First-principles data

According to PET-OMat-S (machine-learned potential), the Sc5ZrP6 (0 1 0) surface in C2/m (5.6 Å slab) has a specific surface energy of 1.6 J m⁻².

At the GGA-PBEsol level, Ni3ZnAl2 in P4/mmm shows a calculated band-gap energy of 0.0 eV.

According to r²SCAN, a substitutional bismuth impurity at the cadmium site (site 1 of 2) in MgCd3Te4 in Amm2 (16.7% Bi doping) has a cell length a of 4.581 angstrom, a unit-cell edge length b of 9.433 angstrom, a length of lattice vector c of 13.30 angstrom, an avg. dopant–NN distance (4 neighbors) of 3.098 angstrom and a relative change in mean atomic volume of 3.021 %.

At the DFT-LDA level, an atomically thin sheet of Mn2NiO8 in P-3 (thickness 1 layer) shows a largest single-site spin moment (m_max) of 1.248 μB.

According to HSE, Al3GaSb2As2 in Amm2 has a calculated band-gap energy of 1.2 eV.

At the MACE-MPA-0 (machine-learned potential) level, Ca4Sn2S3O5 in Pm shows a formation energy per atom of -2.1 eV per atom.

At the PET-OMat-S (machine-learned potential) level, Hf3AuGa3 in C2/m shows a formation energy per atom of -0.5 eV per atom.

According to HSE03, the CaNi2 (10-10) surface in P63/mmc (8.6 Å slab) has a calculated band-gap energy of 0.0 eV. Measurements on bulk CaNi2 (Fd-3m) find a band gap of 0 eV (a metal, no gap).

At the HSE12s+SOC level, the ZnBi2O4 (0 1 0) surface in C2/m (5.1 Å slab) shows a calculated minimum direct band gap of 2.816 eV.

According to HLE16, LiFeSi2O6 pyroxene in C2/c (remark: not the ground state) has a largest single-site spin moment (m_max) of 4.048 μB.

According to GGA-PBEsol, Sc4Te3Se3 in C2 has a formation energy per atom of -1.4 eV per atom.

At the r2SCAN+SOC level, a substitutional sodium impurity at the strontium site (8-fold site) in Sr3PdP4 in Immm (1/12 substitution) shows an average DOS within approximately ±0.4 eV of the Fermi level of 0.273 states/eV per atom.

According to SevenNet-l3i5+D3(BJ) (machine-learned potential), a substitutional tin impurity at the tantalum site (site 2 of 2) in orthorhombic Ta3N5 (1/18 substitution) has an energy of substitution of 3.9 eV.

At the r²SCAN level, RuPb2 in P4/mmm shows an atomic volume of 24 Å^3/atom.

At the HSEsol level, the HfS (1 1 0) surface in I41md (11.9 Å slab) shows an IP of 3.0 eV.

According to HSE, a substitutional erbium impurity at the tin site in stannite Cu2CdSnS4 in I-42m (1/4 substitution) (remark: doubtful) has a total magnetic moment per cell of 2.75 μB and a largest single-site spin moment (m_max) of 2.976 μB.